DFT results

Calculations on rhombohedral SrBaSeTe in R3m, #160 with PBEsol+D3 yield a volume per atom of 35 Å3/atom. Calculations on rhombohedral AgScSe$_2$ (silver scandium selenide) in R$\bar{3}$m, #166 with r2SCAN+SOC yield a volume per atom of 26 Å3/atom. With GFN1-xTB (tight binding), we obtain for trigonal TaWMo$_2$S$_8$ (tantalum tungsten molybdenum sulfide) in P3m1, #156 (remark: doubtful: it relaxed to a cell whose proportions differ from the given one's by over 8%) a volume per atom of 17 Å3/atom. Calculations on tetragonal CsRb$_2$ReO$_4$ (cesium rubidium rhenium oxide) in I$\bar{4}$, #82 with OFR2 yield a volume per atom of 21 Å3/atom. With DFT (PBEsol), we obtain for tetragonal hafnium dioxide a volume per atom of 11 Å3/atom. In experiments on HfO2 (P21/c), the volume is 11.53 Å³/atom (diffraction). With DFT (PBEsol), we obtain for rhombohedral Ga$_5$In$_3$P$_2$As$_6$ in R3m, #160 (pressure: 2 GPa) a volume per atom of 23 Å3/atom. With optPBE-vdW, we obtain for W2S3Se in Pm a volume per atom of 20 Å3/atom. With BLYP, we obtain for Mo2SnC in P-6m2 a volume per atom of 16 Å3/atom. Calculations on KCuCdS2 in Cmme with DFT (r2SCAN) yield a volume per atom of 25 Å3/atom. With PET-OMAD-S (machine-learned potential), we obtain for rhombohedral Al$_5$As$_2$Sb$_3$ in R$\bar{3}$m, #166 ((11$\bar{2}$0) in-plane biaxial strain of -2%) a volume per atom of 20 Å3/atom. Calculations on orthorhombic HfNbN$_2$ (hafnium niobium nitride) in Pmma, #51 with vdW-DF-cx yield a volume per atom of 11 Å3/atom. Calculations on BaPdInGa in R3m with DFT (PBEsol) yield a volume per atom of 26 Å3/atom. With DFT (r2SCAN), we obtain for Sr6S5Se in C2/m a volume per atom of 28 Å3/atom. With DFT (LDA), we obtain for monoclinic mercury(I) tungstate (Hg$_2$WO$_4$) in C2/c, #15 a volume per atom of 15 Å3/atom. Calculations on orthorhombic InGaAlP$_3$ (indium gallium aluminum phosphide) in Cmc2$_1$, #36 with DFT (PBEsol) yield a volume per atom of 22 Å3/atom. With DFT (LDA), we obtain for HfTi3Cu2 in P4mm a volume per atom of 15 Å3/atom.